Computed values

Sr2RuSnO6 [P4/mbm]
functional: SevenNet-0 (machine-learned potential)
volume: 13.2 Å³ per atom

Lu2ScTl9 [P-3m1]
functional: RPBE
volume: 28.1 Å³ per atom

AlSbO2Se2 [Cmmm]
functional: PET-OMat-S (machine-learned potential)
volume: 17.5 Å³ per atom

Pr2Ni3Sn6 [I4mm]
functional: DFT-PBE
volume: 23.1 Å³ per atom

Ga2B2N3As [R3m], at 1 GPa
functional: rev-vdW-DF2
volume: 10.7 Å³ per atom

PbSn4S5 [I4/mmm]
functional: DFT-PBE
volume: 25.7 Å³ per atom

SnPtSe4 [P2/m], -0.5% (100) biaxial strain
functional: rev-vdW-DF2
volume: 23.3 Å³ per atom

Sn3Si [P-6m2]
functional: DFT-r2SCAN
volume: 31.2 Å³ per atom

2H-niobium diselenide
functional: r2SCAN+D3(BJ)
volume: 22.3 Å³ per atom
experimental value: volume = 21.44 Å³/atom (diffraction)

K2NiF4-type Sr2CrO4
functional: MACE-MPA-0 (machine-learned potential)
remark: not the ground state
volume: 13.5 Å³ per atom
experimental value: Sr2CrO4 (Pna21): volume = 14.80 Å³/atom (diffraction)

InAlGe [P63/mmc], at 6 GPa
functional: DFT-PBEsol
volume: 18.8 Å³ per atom

Ga5AlN6 [Cm], -2.4% (001) biaxial strain
functional: DFT-PBE
volume: 11.1 Å³ per atom

VCrSe2 [C2/m]
functional: PET-OMat-S (machine-learned potential)
remark: doubtful
volume: 17.8 Å³ per atom

tantalum nitride [P63/mmc]
functional: rev-vdW-DF2
volume: 10.6 Å³ per atom
experimental value: volume = 9.89 Å³/atom (diffraction)

Ca4GaSb [R-3m]
functional: DFT (LDA)
volume: 31.4 Å³ per atom

Cr2Si [P-3m1]
functional: PET-OMat-S (machine-learned potential)
volume: 12.0 Å³ per atom

Nb3TaO8 [C222], +2% (100) biaxial strain
functional: DFT-PBEsol
volume: 12.0 Å³ per atom

NiO [Fm-3m]
functional: DFT-PBE
volume: 9.3 Å³ per atom
experimental value: volume = 9.11 Å³/atom (diffraction)

LaIrGe3 [I4mm]
functional: DFT-PBEsol
volume: 20.2 Å³ per atom

Hf3SiO8 [P2/m], at 8 GPa
functional: DFT-PBEsol
volume: 10.9 Å³ per atom

Li2TaNbS6 [R-3], uniaxial strain ε = -1% along [0001]
functional: SevenNet-0 (machine-learned potential)
volume: 18.9 Å³ per atom

CdZn3S2Te2 [Cmm2], -1% biaxial strain in the (010) plane
functional: Stillinger-Weber (force field)
volume: 25.0 Å³ per atom

B2 MgAu [Pm-3m]
functional: EAM (force field)
volume: 19.1 Å³ per atom
experimental value: volume = 17.31 Å³/atom (diffraction)

TaNb2N3 [P-6m2], -1.5% biaxial strain in the (0001) plane
functional: DFT-PBEsol
volume: 10.4 Å³ per atom